First-principles data

Formula, Space group, Case, Theory, Remark, Result, experiment
MgTe2, Pnnm, temperature: 300, Boltzmann equation in r²SCAN, -, "mean lattice thermal conductivity at 300 K by the Boltzmann equation in r2SCAN 3.51 W/(m K); lattice thermal conductivity in its worst direction at 300 K by the Boltzmann equation in r2SCAN 2.60 W/(m K); ratio of the best direction's lattice thermal conductivity to the worst's at 300 K by the Boltzmann equation in r2SCAN 1.93; mean width of the phonons, as a share of their frequency, at 300 K by the Boltzmann equation in r2SCAN 2.40 %; share of the lattice thermal conductivity that is tunnelling between modes at 300 K by the Boltzmann equation in r2SCAN 2.21 %", -
Mg1 Sb2, I4122, temperature: 300, Boltzmann equation in r²SCAN+rVV10, -, "mean lattice thermal conductivity at 300 K by the Boltzmann equation in r2SCAN 3.48 W/(m K); lattice thermal conductivity in its worst direction at 300 K by the Boltzmann equation in r2SCAN 3.09 W/(m K); ratio of the best direction's lattice thermal conductivity to the worst's at 300 K by the Boltzmann equation in r2SCAN 1.37; mean width of the phonons, as a share of their frequency, at 300 K by the Boltzmann equation in r2SCAN 1.11 %; share of the lattice thermal conductivity that is tunnelling between modes at 300 K by the Boltzmann equation in r2SCAN 1.45 %", -
La1 O1 Se1, Cmce, temperature: 300, Boltzmann equation in r²SCAN, -, "mean lattice thermal conductivity at 300 K by the Boltzmann equation in r2SCAN 2.86 W/(m K); lattice thermal conductivity in its worst direction at 300 K by the Boltzmann equation in r2SCAN 1.70 W/(m K); ratio of the best direction's lattice thermal conductivity to the worst's at 300 K by the Boltzmann equation in r2SCAN 2.08; mean width of the phonons, as a share of their frequency, at 300 K by the Boltzmann equation in r2SCAN 3.35 %; share of the lattice thermal conductivity that is tunnelling between modes at 300 K by the Boltzmann equation in r2SCAN 8.29 %", -
Cl2 Mo1 Te2 V1, P3m1, "temperature: 300, grain: 50", Boltzmann equation in r²SCAN+rVV10, without scattering by spins, mean lattice thermal conductivity at 300 K by the Boltzmann equation in r2SCAN 15.50 W/(m K); lattice thermal conductivity in its worst direction at 300 K by the Boltzmann equation in r2SCAN 0.66 W/(m K); ratio of the best direction's lattice thermal conductivity to the worst's at 300 K by the Boltzmann equation in r2SCAN 34.82; mean lattice thermal conductivity in r2SCAN with dispersion forces at 300 K in grains of 50 nm 6.8 W/(m K), -
CsAuSiTe3, P213, temperature: 300, Boltzmann equation in r²SCAN+rVV10, -, "mean lattice thermal conductivity at 300 K by the Boltzmann equation in r2SCAN 0.21 W/(m K); lattice thermal conductivity in its worst direction at 300 K by the Boltzmann equation in r2SCAN 0.21 W/(m K); ratio of the best direction's lattice thermal conductivity to the worst's at 300 K by the Boltzmann equation in r2SCAN 1.00; mean width of the phonons, as a share of their frequency, in r2SCAN with dispersion forces at 300 K 4.2 %; share of the lattice thermal conductivity that is tunnelling between modes in r2SCAN with dispersion forces at 300 K 51 %", -
Ag3 Se4 Ta1, P-43m, temperature: 300, Boltzmann equation in r²SCAN+rVV10, -, "mean lattice thermal conductivity at 300 K by the Boltzmann equation in r2SCAN 1.50 W/(m K); lattice thermal conductivity in its worst direction at 300 K by the Boltzmann equation in r2SCAN 1.50 W/(m K); ratio of the best direction's lattice thermal conductivity to the worst's at 300 K by the Boltzmann equation in r2SCAN 1.00; mean width of the phonons, as a share of their frequency, at 300 K by the Boltzmann equation in r2SCAN 2.81 %; share of the lattice thermal conductivity that is tunnelling between modes at 300 K by the Boltzmann equation in r2SCAN 4.51 %", -
Be2ZnPo3, Fdd2, temperature: 300, Boltzmann equation in r²SCAN, -, "mean lattice thermal conductivity at 300 K by the Boltzmann equation in r2SCAN 11.07 W/(m K); lattice thermal conductivity in its worst direction at 300 K by the Boltzmann equation in r2SCAN 9.52 W/(m K); ratio of the best direction's lattice thermal conductivity to the worst's at 300 K by the Boltzmann equation in r2SCAN 1.29; mean width of the phonons, as a share of their frequency, at 300 K by the Boltzmann equation in r2SCAN 0.76 %; share of the lattice thermal conductivity that is tunnelling between modes at 300 K by the Boltzmann equation in r2SCAN 2.12 %", -
O4 Te1 Zn2, P213, temperature: 300, Boltzmann equation in r²SCAN, -, "mean lattice thermal conductivity at 300 K by the Boltzmann equation in r2SCAN 1.44 W/(m K); lattice thermal conductivity in its worst direction at 300 K by the Boltzmann equation in r2SCAN 1.44 W/(m K); ratio of the best direction's lattice thermal conductivity to the worst's at 300 K by the Boltzmann equation in r2SCAN 1.00; mean width of the phonons, as a share of their frequency, in r2SCAN at 300 K 5.2 %", -
beta-cristobalite-type GeO2, I-42d, "temperature: 300, grain: 20", Boltzmann equation in r²SCAN, -, "mean lattice thermal conductivity at 300 K by the Boltzmann equation in r2SCAN 10.58 W/(m K); lattice thermal conductivity in its worst direction at 300 K by the Boltzmann equation in r2SCAN 7.92 W/(m K); ratio of the best direction's lattice thermal conductivity to the worst's at 300 K by the Boltzmann equation in r2SCAN 1.50; mean width of the phonons, as a share of their frequency, at 300 K by the Boltzmann equation in r2SCAN 1.61 %; share of the lattice thermal conductivity that is tunnelling between modes at 300 K by the Boltzmann equation in r2SCAN 1.85 %; mean lattice thermal conductivity in r2SCAN at 300 K in grains of 20 nm 4.7 W/(m K)", "GeO2 (P42/mnm): thermal conductivity = 52.9 W/(m K) (film, 1100 nm, along c, 300 K, time-domain thermoreflectance)"
La1 O6 Sb1 Si1, P312, temperature: 300, Boltzmann equation in r²SCAN, -, "mean lattice thermal conductivity at 300 K by the Boltzmann equation in r2SCAN 8.80 W/(m K); lattice thermal conductivity in its worst direction at 300 K by the Boltzmann equation in r2SCAN 7.40 W/(m K); ratio of the best direction's lattice thermal conductivity to the worst's at 300 K by the Boltzmann equation in r2SCAN 1.28; mean width of the phonons, as a share of their frequency, at 300 K by the Boltzmann equation in r2SCAN 1.16 %; share of the lattice thermal conductivity that is tunnelling between modes at 300 K by the Boltzmann equation in r2SCAN 2.24 %", -
ordered Mg0.5Cd0.5S, P3m1, temperature: 300, Boltzmann equation in r²SCAN+rVV10, -, "mean lattice thermal conductivity at 300 K by the Boltzmann equation in r2SCAN 9.53 W/(m K); lattice thermal conductivity in r2SCAN with dispersion forces at 300 K in the worst direction 5.00 W/(m K); ratio of the lattice thermal conductivity in r2SCAN with dispersion forces at 300 K in the best direction to that in the worst 2.4; mean width of the phonons, as a share of their frequency, in r2SCAN with dispersion forces at 300 K 1.0 %; share of the lattice thermal conductivity that is tunnelling between modes at 300 K by the Boltzmann equation in r2SCAN 0.91 %", -
Cd1 Cu1 Sc1 Te4 Tl2, C2/m, -, Boltzmann equation in r²SCAN, -, "mean lattice thermal conductivity at 300 K by the Boltzmann equation in r2SCAN 0.31 W/(m K); lattice thermal conductivity in its worst direction at 300 K by the Boltzmann equation in r2SCAN 0.17 W/(m K); ratio of the best direction's lattice thermal conductivity to the worst's at 300 K by the Boltzmann equation in r2SCAN 2.93; mean width of the phonons, as a share of their frequency, at 300 K by the Boltzmann equation in r2SCAN 6.54 %; share of the lattice thermal conductivity that is tunnelling between modes at 300 K by the Boltzmann equation in r2SCAN 36.51 %", -
B4 ZnO, -, temperature: 300, Boltzmann equation in r²SCAN, -, "mean lattice thermal conductivity at 300 K by the Boltzmann equation in r2SCAN 48.05 W/(m K); lattice thermal conductivity in r2SCAN at 300 K in the worst direction 45.5 W/(m K); ratio of the best direction's lattice thermal conductivity to the worst's at 300 K by the Boltzmann equation in r2SCAN 1.17; mean width of the phonons, as a share of their frequency, at 300 K by the Boltzmann equation in r2SCAN 0.78 %; share of the lattice thermal conductivity that is tunnelling between modes at 300 K by the Boltzmann equation in r2SCAN 0.20 %", "thermal conductivity = 0.54 W/(cm K) (wurtzite, approximate value)"
Re1 S1 Se1, C2/c, temperature: 300, Boltzmann equation in r²SCAN+rVV10, -, "mean lattice thermal conductivity at 300 K by the Boltzmann equation in r2SCAN 32.89 W/(m K); lattice thermal conductivity in its worst direction at 300 K by the Boltzmann equation in r2SCAN 1.85 W/(m K); ratio of the lattice thermal conductivity in r2SCAN with dispersion forces at 300 K in the best direction to that in the worst 26.7; mean width of the phonons, as a share of their frequency, in r2SCAN with dispersion forces at 300 K 0.2 %; share of the lattice thermal conductivity that is tunnelling between modes at 300 K by the Boltzmann equation in r2SCAN 1.00 %", -
As4 Ca1 Cu1 Lu1 Zn3, P3m1, temperature: 300, Boltzmann equation in r²SCAN, -, "mean lattice thermal conductivity at 300 K by the Boltzmann equation in r2SCAN 2.71 W/(m K); lattice thermal conductivity in its worst direction at 300 K by the Boltzmann equation in r2SCAN 1.39 W/(m K); ratio of the best direction's lattice thermal conductivity to the worst's at 300 K by the Boltzmann equation in r2SCAN 2.42; mean width of the phonons, as a share of their frequency, at 300 K by the Boltzmann equation in r2SCAN 3.51 %; share of the lattice thermal conductivity that is tunnelling between modes at 300 K by the Boltzmann equation in r2SCAN 7.41 %", -
Bi1 Ni1 Rh3 Te3 Y4, R3m, temperature: 300, Boltzmann equation in r²SCAN+rVV10, -, "mean lattice thermal conductivity at 300 K by the Boltzmann equation in r2SCAN 3.92 W/(m K); lattice thermal conductivity in its worst direction at 300 K by the Boltzmann equation in r2SCAN 3.87 W/(m K); ratio of the best direction's lattice thermal conductivity to the worst's at 300 K by the Boltzmann equation in r2SCAN 1.03; mean width of the phonons, as a share of their frequency, at 300 K by the Boltzmann equation in r2SCAN 0.86 %; share of the lattice thermal conductivity that is tunnelling between modes at 300 K by the Boltzmann equation in r2SCAN 4.50 %", -
Hg3 Mo2 Se12 W4, C2/m, temperature: 300, Boltzmann equation in r²SCAN+rVV10, -, "mean lattice thermal conductivity at 300 K by the Boltzmann equation in r2SCAN 7.14 W/(m K); lattice thermal conductivity in its worst direction at 300 K by the Boltzmann equation in r2SCAN 0.20 W/(m K); ratio of the best direction's lattice thermal conductivity to the worst's at 300 K by the Boltzmann equation in r2SCAN 52.67; mean width of the phonons, as a share of their frequency, at 300 K by the Boltzmann equation in r2SCAN 5.80 %; share of the lattice thermal conductivity that is tunnelling between modes at 300 K by the Boltzmann equation in r2SCAN 1.00 %", -
ordered GeAs1.5P0.5, Pmm2, temperature: 300, Boltzmann equation in r²SCAN+rVV10, relaxed again to a c axis 11% shorter than its try's, "mean lattice thermal conductivity at 300 K by the Boltzmann equation in r2SCAN 9.19 W/(m K); lattice thermal conductivity in its worst direction at 300 K by the Boltzmann equation in r2SCAN 3.13 W/(m K); ratio of the best direction's lattice thermal conductivity to the worst's at 300 K by the Boltzmann equation in r2SCAN 4.47; mean width of the phonons, as a share of their frequency, at 300 K by the Boltzmann equation in r2SCAN 0.51 %; share of the lattice thermal conductivity that is tunnelling between modes at 300 K by the Boltzmann equation in r2SCAN 1.26 %", -
I2 Sn1 Sr3, C2/m, temperature: 300, Boltzmann equation in r²SCAN+rVV10, -, "mean lattice thermal conductivity at 300 K by the Boltzmann equation in r2SCAN 0.55 W/(m K); lattice thermal conductivity in its worst direction at 300 K by the Boltzmann equation in r2SCAN 0.51 W/(m K); ratio of the best direction's lattice thermal conductivity to the worst's at 300 K by the Boltzmann equation in r2SCAN 1.22; mean width of the phonons, as a share of their frequency, at 300 K by the Boltzmann equation in r2SCAN 4.16 %; share of the lattice thermal conductivity that is tunnelling between modes at 300 K by the Boltzmann equation in r2SCAN 20.77 %", -
Ga1 Ge1 P1 Si1, R3m, "temperature: 300, grain: 20", Boltzmann equation in r²SCAN, -, "mean lattice thermal conductivity at 300 K by the Boltzmann equation in r2SCAN 78.40 W/(m K); lattice thermal conductivity in its worst direction at 300 K by the Boltzmann equation in r2SCAN 77.43 W/(m K); ratio of the best direction's lattice thermal conductivity to the worst's at 300 K by the Boltzmann equation in r2SCAN 1.04; mean width of the phonons, as a share of their frequency, at 300 K by the Boltzmann equation in r2SCAN 0.39 %; share of the lattice thermal conductivity that is tunnelling between modes at 300 K by the Boltzmann equation in r2SCAN 0.19 %; mean lattice thermal conductivity in r2SCAN at 300 K in grains of 20 nm 7.7 W/(m K)", -
Al1 O4 Sb1, Cmmm, temperature: 300, Boltzmann equation in r²SCAN, -, "mean lattice thermal conductivity at 300 K by the Boltzmann equation in r2SCAN 43.92 W/(m K); lattice thermal conductivity in its worst direction at 300 K by the Boltzmann equation in r2SCAN 27.70 W/(m K); ratio of the best direction's lattice thermal conductivity to the worst's at 300 K by the Boltzmann equation in r2SCAN 2.11; mean width of the phonons, as a share of their frequency, at 300 K by the Boltzmann equation in r2SCAN 0.76 %; share of the lattice thermal conductivity that is tunnelling between modes at 300 K by the Boltzmann equation in r2SCAN 0.62 %", -
Be2 Mg1 S3, Imm2, "temperature: 300, grain: 20", Boltzmann equation in r²SCAN, -, "mean lattice thermal conductivity at 300 K by the Boltzmann equation in r2SCAN 32.21 W/(m K); lattice thermal conductivity in its worst direction at 300 K by the Boltzmann equation in r2SCAN 27.09 W/(m K); ratio of the best direction's lattice thermal conductivity to the worst's at 300 K by the Boltzmann equation in r2SCAN 1.47; mean width of the phonons, as a share of their frequency, at 300 K by the Boltzmann equation in r2SCAN 0.60 %; share of the lattice thermal conductivity that is tunnelling between modes at 300 K by the Boltzmann equation in r2SCAN 0.56 %; mean lattice thermal conductivity in r2SCAN at 300 K in grains of 20 nm 8.1 W/(m K)", -
Bi1 K1 Ni2 Sb2 Zr2, P3m1, temperature: 300, Boltzmann equation in r²SCAN, -, "mean lattice thermal conductivity at 300 K by the Boltzmann equation in r2SCAN 3.83 W/(m K); lattice thermal conductivity in r2SCAN at 300 K in the worst direction 1.25 W/(m K); ratio of the lattice thermal conductivity in r2SCAN at 300 K in the best direction to that in the worst 4.1; mean width of the phonons, as a share of their frequency, in r2SCAN at 300 K 0.9 %; share of the lattice thermal conductivity that is tunnelling between modes at 300 K by the Boltzmann equation in r2SCAN 2.00 %", -
S1 Te5, C2, temperature: 300, Boltzmann equation in r²SCAN+rVV10, -, "mean lattice thermal conductivity at 300 K by the Boltzmann equation in r2SCAN 1.33 W/(m K); lattice thermal conductivity in its worst direction at 300 K by the Boltzmann equation in r2SCAN 0.84 W/(m K); ratio of the best direction's lattice thermal conductivity to the worst's at 300 K by the Boltzmann equation in r2SCAN 2.25; mean width of the phonons, as a share of their frequency, at 300 K by the Boltzmann equation in r2SCAN 2.41 %; share of the lattice thermal conductivity that is tunnelling between modes at 300 K by the Boltzmann equation in r2SCAN 4.77 %", -
Ba1 Bi4 O15 Sn2 Ti2, Cmc21, temperature: 300, Boltzmann equation in r²SCAN, -, "mean lattice thermal conductivity at 300 K by the Boltzmann equation in r2SCAN 1.36 W/(m K); mean width of the phonons, as a share of their frequency, in r2SCAN at 300 K 4.9 %; share of the lattice thermal conductivity that is tunnelling between modes in r2SCAN at 300 K 48 %", -
Al6 As4 O15, P-1, temperature: 300, Boltzmann equation in r²SCAN, -, "mean lattice thermal conductivity at 300 K by the Boltzmann equation in r2SCAN 13.64 W/(m K); lattice thermal conductivity in r2SCAN at 300 K in the worst direction 4.23 W/(m K); ratio of the lattice thermal conductivity in r2SCAN at 300 K in the best direction to that in the worst 4.9; mean width of the phonons, as a share of their frequency, in r2SCAN at 300 K 1.2 %; share of the lattice thermal conductivity that is tunnelling between modes at 300 K by the Boltzmann equation in r2SCAN 3.01 %", -
CaPb2SnTe4, R-3m, temperature: 300, Boltzmann equation in r²SCAN, -, "mean lattice thermal conductivity at 300 K by the Boltzmann equation in r2SCAN 0.69 W/(m K); lattice thermal conductivity in its worst direction at 300 K by the Boltzmann equation in r2SCAN 0.62 W/(m K); ratio of the best direction's lattice thermal conductivity to the worst's at 300 K by the Boltzmann equation in r2SCAN 1.17; mean width of the phonons, as a share of their frequency, at 300 K by the Boltzmann equation in r2SCAN 7.56 %; share of the lattice thermal conductivity that is tunnelling between modes at 300 K by the Boltzmann equation in r2SCAN 35.89 %", -
Bi3 Li5 Mg1 Sr1, R3m, temperature: 300, Boltzmann equation in r²SCAN+rVV10, relaxed again to a volume 9% larger than its try's, "mean lattice thermal conductivity at 300 K by the Boltzmann equation in r2SCAN 1.62 W/(m K); lattice thermal conductivity in its worst direction at 300 K by the Boltzmann equation in r2SCAN 1.25 W/(m K); ratio of the best direction's lattice thermal conductivity to the worst's at 300 K by the Boltzmann equation in r2SCAN 1.45; mean width of the phonons, as a share of their frequency, at 300 K by the Boltzmann equation in r2SCAN 5.23 %; share of the lattice thermal conductivity that is tunnelling between modes at 300 K by the Boltzmann equation in r2SCAN 12.44 %", -
S2 Sc2 Se2 Te3 Y2, P-1, temperature: 300, Boltzmann equation in r²SCAN, -, "mean lattice thermal conductivity at 300 K by the Boltzmann equation in r2SCAN 1.98 W/(m K); lattice thermal conductivity in its worst direction at 300 K by the Boltzmann equation in r2SCAN 1.09 W/(m K); ratio of the best direction's lattice thermal conductivity to the worst's at 300 K by the Boltzmann equation in r2SCAN 2.37; mean width of the phonons, as a share of their frequency, at 300 K by the Boltzmann equation in r2SCAN 2.36 %; share of the lattice thermal conductivity that is tunnelling between modes at 300 K by the Boltzmann equation in r2SCAN 7.65 %", -
Be2SeS, P-4m2, "temperature: 300, grain: 100", Boltzmann equation in r²SCAN, -, "mean lattice thermal conductivity at 300 K by the Boltzmann equation in r2SCAN 77.99 W/(m K); lattice thermal conductivity in its worst direction at 300 K by the Boltzmann equation in r2SCAN 62.09 W/(m K); ratio of the best direction's lattice thermal conductivity to the worst's at 300 K by the Boltzmann equation in r2SCAN 1.38; mean width of the phonons, as a share of their frequency, at 300 K by the Boltzmann equation in r2SCAN 0.28 %; share of the lattice thermal conductivity that is tunnelling between modes at 300 K by the Boltzmann equation in r2SCAN 0.08 %; mean lattice thermal conductivity in grains of 100 nm at 300 K by the Boltzmann equation in r2SCAN 26.97 W/(m K)", -
Hg2 K1 O12 Sr2 V3, I41/acd, temperature: 300, Boltzmann equation in r²SCAN, -, "mean lattice thermal conductivity at 300 K by the Boltzmann equation in r2SCAN 1.31 W/(m K); lattice thermal conductivity in its worst direction at 300 K by the Boltzmann equation in r2SCAN 1.06 W/(m K); ratio of the best direction's lattice thermal conductivity to the worst's at 300 K by the Boltzmann equation in r2SCAN 1.35; mean width of the phonons, as a share of their frequency, in r2SCAN at 300 K 4.2 %; share of the lattice thermal conductivity that is tunnelling between modes in r2SCAN at 300 K 48 %", -
Ca8 Li2 O9, R-3m, "temperature: 300, grain: 20", Boltzmann equation in r²SCAN, -, "mean lattice thermal conductivity at 300 K by the Boltzmann equation in r2SCAN 12.92 W/(m K); lattice thermal conductivity in its worst direction at 300 K by the Boltzmann equation in r2SCAN 10.62 W/(m K); ratio of the best direction's lattice thermal conductivity to the worst's at 300 K by the Boltzmann equation in r2SCAN 1.33; mean width of the phonons, as a share of their frequency, at 300 K by the Boltzmann equation in r2SCAN 1.98 %; share of the lattice thermal conductivity that is tunnelling between modes at 300 K by the Boltzmann equation in r2SCAN 6.94 %; mean lattice thermal conductivity in r2SCAN at 300 K in grains of 20 nm 6.2 W/(m K)", -